First-principles data

compound  symmetry  theory  remark  result  measured
orthorhombic P1 S1 Si1  Cmm2, No. 35  r²SCAN+rVV10  -  net spin moment 0.0 μ_B/atom  -
monoclinic lithium orthotantalate  P2/c, No. 13  hybrid DFT (HSE06)  -  average volume per atom 9 Å³ per atom  volume 9.40 Å³/atom (diffraction)
monoclinic Ge1 Lu2 O6 Zn1  P2_1/c, No. 14  hybrid DFT (HSE06)  -  calculated band gap 5.3 eV  -
orthorhombic Hf3 N4 Y1  Cmmm, No. 65  DFT (r2SCAN)  -  calculated band gap 0.0 eV  -
hexagonal Li1 Ni1 S3 Sc1  P6_322, No. 182  r²SCAN+rVV10  -  density ρ 3.48 g/cc; formation energy with respect to competing phases 84 meV per atom; crystal binding energy relative to isolated atoms 4.77 eV per atom  -
BaVO2N  Cm  r²SCAN+rVV10  -  calculated direct band gap 2.24 eV  -
monoclinic Hf1 Na2 S3  C2/m, No. 12  DFT (r2SCAN)  -  net spin moment 0.0 μ_B/atom  -
triclinic ordered K2SbBr1.5Cl4.5  P1, No. 1  HSEsol  -  formation energy -1.4 eV per atom  -
monoclinic Co2 Cs2 O5  C2/m, No. 12  r²SCAN+U  -  maximum local magnetic moment 2.78 Bohr magnetons; μ_0M_s 0.00 T; FM stabilisation energy against the most favourable competing order -220 meV per magnetic atom  -
tetragonal Al1 Be1 Pd2  P4/mmm, No. 123  DFT (r2SCAN)  -  average volume per atom 13 Å³ per atom  -
rhombohedral Ir2 La3  R-3, No. 148  DFT (r2SCAN)  -  density ρ 9.97 g/cc; formation energy with respect to competing phases 12 meV per atom; crystal binding energy relative to isolated atoms 5.94 eV per atom; electronic DOS g(E_F) 0.79 per eV per atom  -
cubic Ni2 Sn1 Zn1  Fm-3m, No. 225  DFT (r2SCAN)  -  formation energy -0.2 eV per atom  -
hexagonal Co6 Ge6 Lu1  P6/mmm, No. 191  DFT (r2SCAN)  -  net spin moment 0.0 μ_B/atom  -
Sr3CoFeO7  I4mm  DFT (r2SCAN)  the magnetic order is undecided  net spin moment 0.5 μ_B/atom  -
monoclinic Cr1 Fe1 K6 S6  Cm, No. 8  DFT (r2SCAN)  -  formation energy -1.2 eV per atom  -
pavonite (AgBi3S5)  -  DFT (PBE)  -  average volume per atom 26 Å³ per atom  volume 24.46 Å³/atom (diffraction)